Calculated properties

When CeIr2 (Fd-3m) is measured, a = 7.571 Å (C15 Cu2Mg type).
Q: What does OFR2 give for CeIr2 (Fd-3m)?
A: The a-axis length is 7.543 Å.

Experimentally, LuAu2 (I4/mmm) has a = 3.623, c = 8.875 Å (MoSi2 type).
Task: estimate the HSE06+D3 result for LuAu2 intermetallic (I4/mmm).
Answer: a-axis length 3.585 Å and unit-cell edge length c 8.853 Å

Experimentally, Zn (P63/mmc) has a = 2.66, c = 4.94 Å (hexagonal).
Task: estimate the AM05 result for hcp Zn.
Answer: a-axis length 2.598 Å and unit-cell edge length c 4.866 Å

Measurements on Na2Se (Fm-3m) find a = 6.809 Å (antifluorite).
Q: What does LAK give for antifluorite Na2Se (Fm-3m)?
A: The a-axis length is 6.751 Å.

Experimentally, CdSiO3 (P21/c) has a = 6.946, b = 7.256, c = 15.07 Å (on the paper's own axes).
Q: What does vdW-DF-cx give for monoclinic CdSiO3?
A: The a-axis length is 6.980 Å, the b-axis lattice constant is 7.299 Å, the unit-cell edge length c is 15.073 Å and the unit cell parameter beta is 94.74 °.

In the lab, Pr2O3 (P-3m1) shows a = 3.854, c = 6.007 Å (powder X-ray diffraction).
Task: estimate the HSE06+D3 result for A-type Pr2O3 (P-3m1).
Answer: a-axis length 3.859 Å and unit-cell edge length c 5.984 Å

As measured, ThC2 (C2/c) has a = 6.691, b = 4.231, c = 6.744 Å (monoclinic C2/c, powder, on the paper's own axes).
Task: estimate the r²SCANh result for α-ThC2.
Answer: a-axis length 6.774 Å, b-axis lattice constant 4.200 Å, unit-cell edge length c 6.760 Å and unit cell parameter beta 102.78 °

Experimentally, Mn3Ir (Pm-3m) has a = 3.78 Å (L12 (AuCu3 type)).
Task: estimate the GGA-PBEsol result for L12-ordered Mn3Ir.
Answer: a-axis length 3.620 Å